Computed values

crystal & space group & case & theory & result & experimental value \\
\hline
CaY2InO & P4/mmm & - & rSCAN & density of states within about 0.2 eV of the Fermi level 0.418 states/eV per atom & - \\
AlB2-type NbB$_{2}$ & - & -0.8% biaxial strain in the (10-10) plane & PET-OMAD-S (machine-learned potential) & energy relative to the unstrained cell 1.877 meV/atom; mean in-plane stress, positive in tension -4.211 GPa & - \\
SrZn$_{2}$As$_{2}$ & P$\bar{3}$m1 & - & GGA-PBEsol & calculated band gap 0.3 eV & - \\
Sr$_{2}$IrGa & R3m & - & r²SCAN & volume 33 Å³ per atom & - \\
ordered In$_{0.25}$Ga$_{0.75}$P & P3m1 & -3.6% biaxial strain in the (10-10) plane & GGA-PBEsol & volume 20 Å³ per atom & - \\
CuNb$_{2}$S$_{5}$O & P1 & +4.5% uniaxial strain along [010] & PET-OMAD-S (machine-learned potential) & lowest optical phonon at the zone centre (negative if imaginary) 86.88 cm⁻¹ & - \\
ZnCd$_{2}$STe$_{2}$ & I$\bar{4}$m2 & - & GGA-PBEsol & calculated smallest direct gap 0.585 eV & - \\
V2WMo & Fm-3m & at 6 GPa & LAK & volume 14 Å³ per atom & - \\
AlGa2NAs2 & Imm2 & +2.25% uniaxial strain along [100], other dimensions held & r²SCAN & energy relative to the unstrained cell 5.661 meV/atom; uniaxial stress, positive in tension 4.372 GPa & - \\
Zn$_{2}$Sb & P6$_{3}$/mmc & - & HSE12s & density of states within about 0.2 eV of the Fermi level 0.378 states/eV per atom & - \\
roquesite (CuInS$_{2}$) & - & +3% biaxial strain in the (001) plane, other dimensions held & SOGGA & energy relative to the unstrained cell 16.91 meV/atom; mean in-plane stress, positive in tension 4.297 GPa & - \\
Pb$_{2}$CuO$_{2}$F$_{2}$ & I4/mmm & - & HSE & lowest optical phonon at the zone centre (negative if imaginary) -63.16 cm⁻¹ & - \\
cubic Na3Sb & Fm-3m & +1% uniaxial strain along [001] & revM06 & calculated smallest direct gap 2.664 eV; energy relative to the unstrained cell 0.057 meV/atom; uniaxial stress, positive in tension 0.116 GPa & Na3Sb (hexagonal, P63/mmc): band gap = 1.1 eV (n-type photocathode) \\
NaInPbO$_{4}$ & I$\bar{4}$ & - & SCAN0 & calculated smallest direct gap 3.381 eV & - \\
Cu2HgSnTe4 & I-42m & +1.5% biaxial strain in the (001) plane & r²SCAN & lowest optical phonon at the zone centre (negative if imaginary) 36.43 cm⁻¹ & - \\
ordered Cs$_{0.5}$Rb$_{1.5}$PtH$_{2}$ & Amm2 & - & r²SCAN & highest zone-centre vibration of the computed cell 1996 cm⁻¹ & - \\
BaRh$_{2}$Ga$_{3}$ & P6/mmm & - & r²SCAN & density 7.877 g/cm³; mean distance to the nearest neighbour 2.706 Å; lattice constant a 5.955 Å; lattice constant c 3.791 Å; mean distance from the Ga site to its 8 nearest neighbours 2.768 Å & - \\
ordered AlSe$_{0.25}$S$_{0.75}$ & Cm & on the lattice of Ga4SeS3 & SCAN+rVV10 & calculated band gap 1.4 eV & - \\
Sc2PC & R-3m & - & SCAN & energy of formation -1.0 eV per atom & - \\
BeZnSeTe & R3m & - & PBE0 & calculated smallest direct gap 3.124 eV & - \\
Zr3CoNi2Si3 & P-62m & - & GGA-PBEsol & bulk modulus 179 GPa & - \\
ordered Mg$_{0.75}$Zn$_{0.25}$Se$_{0.25}$Te$_{0.75}$ & Cm & -1.5% biaxial strain in the (100) plane & GGA-PBEsol & energy relative to the unstrained cell 3.159 meV/atom; mean in-plane stress, positive in tension -1.137 GPa & - \\
ZrNi2Si2 & I4/mmm & -1.5% biaxial strain in the (110) plane & r2SCAN+rVV10 & volume 13 Å³ per atom & unstrained ZrNi2Si2 (I4/mmm): volume = 13.61 Å³/atom (diffraction) \\
ZrRhNiCu & Pmmm & - & r²SCAN & calculated band gap 0.0 eV & - \\